Crystal  Symmetry  System  Theory  Cell volume per atom [Å³/atom]  experimental value
monoclinic BaSrCa<sub>4</sub>SeTe<sub>5</sub>  C2/m, #12  2/2 SL  r2SCAN  34.2  -
tetragonal MoPdCo<sub>2</sub>Ge<sub>2</sub>  P4mm, #99  -  r2SCAN  13.5  -
tetragonal Ni<sub>2</sub>AgPb  I4/mmm, #139  -  MACE-MPA-0 (machine-learned potential)  15.7  -
HgCN2  R-3m  -  r2SCAN  14.1  HgCN2 (P21/c): volume 15.25 Å³/atom (diffraction)